Calculated properties

We ran r2SCAN on PrHfSbO6 (P312) and found that its volume is 14.2 Å³ per atom.

We ran r2SCAN with independent particles and HSE06's gap, at long wavelengths on the indium oxide In2O3 (No. 60) and found that its long-wave birefringence by independent particles is 0.015 and its long-wave refractive index by independent particles is 2.05. When In2O3 (Ia-3) is measured, the refractive index is 2.0778 (at 643.8 nm, minimum-deviation prism).